DFT results

compound  space group  system  theory  remark  result  measured
Ga4Te2SeS  P3m1  -  PBE+D3(BJ)  -  bulk modulus 30 GPa  -
zinc pyroarsenate  C2/m  -  GGA-PBEsol  -  volume 11.9 Å³ per atom  Zn2As2O7 (C2/c): volume 12.13 Å³/atom (240 K, diffraction)
WMoS4 (tungsten molybdenum sulfide)  R3m  +1.5% uniaxial strain along [1-100]  GFN1-xTB (tight binding)  doubtful: it relaxed to a cell whose proportions differ from the given one's by over 8%  mean electron mass 0.83 electron masses  -
SnGeS2  Cm  +1.5% biaxial strain in the (001) plane  r²SCAN  doubtful: it relaxed to a cell whose proportions differ from the given one's by over 8%  mean in-plane stress, positive in tension 0.592 GPa  -
SrCo3O4 (strontium cobalt oxide)  Pm-3m  -  GGA-PBEsol  -  net moment 1.12 μB per atom  -
PbSnSSe  Amm2  -2% uniaxial strain along [100]  LDA  -  mean electron mass 0.20 electron masses  -
InB2AlN4  P-4m2  -  HSEsol  -  calculated smallest direct gap 3.116 eV  -
HfTi2NbN4  P2/m  -  GGA-PBEsol  -  density of states within about 0.2 eV of the Fermi level 0.413 states/eV per atom  -
WNbCSi  R3m  -  GGA-PBE  -  volume 13.7 Å³ per atom  -
WReSSe3  -  two-dimensional crystal  GGA-PBEsol  -  energy of formation -0.43 eV per atom  -
SnSi2Ge3  Cc  +0.75% biaxial strain in the (001) plane  r²SCAN  doubtful  mean electron mass 0.13 electron masses  -
Hf-Ta-Co-Al compound HfTaCo6Al4  Pmm2  -  PET-OMat-S (machine-learned potential)  -  shear modulus (Hill average) 66.49 GPa; Young's modulus (Hill average) 176.0 GPa  -
Ge2Sn  P3m1  -  MACE-MPA-0 (machine-learned potential)  -  volume 27.1 Å³ per atom  -
CuI  P3m1  +2% biaxial strain in the (0001) plane, other dimensions held  PBE+D3  -  hole mass (harmonic mean over directions) 0.728 m_e  unstrained CuI (F-43m): hole mass 1.4 m_e (from emission band temperature shift, exciton-electron collision emission)
InSbAl2N4  Pm  -  r²SCAN  -  calculated smallest direct gap 1.546 eV  -
Co-Ag compound CoAg  P4/nmm  -  WC  -  net moment 0.86 μB per atom  -
Au-Pb-Sn compound AuPb2Sn2  Ccc2  +2% biaxial strain in the (001) plane  rev-vdW-DF2  -  density of states within about 0.2 eV of the Fermi level 0.567 states/eV per atom; energy relative to the unstrained cell 2.788 meV/atom; mean in-plane stress, positive in tension 0.737 GPa  -
bismuth arsenide  R3m  -  GGA-PBE  -  volume 28.9 Å³ per atom  -
ZrTa  P-3m1  -  optB86b-vdW  -  calculated band gap 0.00 eV  -
CdZnSnGeO6  R3  +3.6% shear strain between [0001] and [1-100]  GGA-PBEsol  doubtful  hole mass (harmonic mean over directions) 2.344 m_e  -
rock salt cesium hydride  -  -  r²SCAN  -  calculated smallest direct gap 2.668 eV  band gap 4.4 eV (at zero pressure)
Sn2Si3GeP8  Pm  -  r²SCAN  -  volume 22.7 Å³ per atom  -
Si4C3Ge  P3m1  -  LDA  -  volume 12.5 Å³ per atom  -
Sr2HfMnO6 (strontium hafnium manganese oxide)  P4/mmm  -  CHGNet 0.3.0 (machine-learned potential)  not the ground state  bulk modulus 133 GPa  -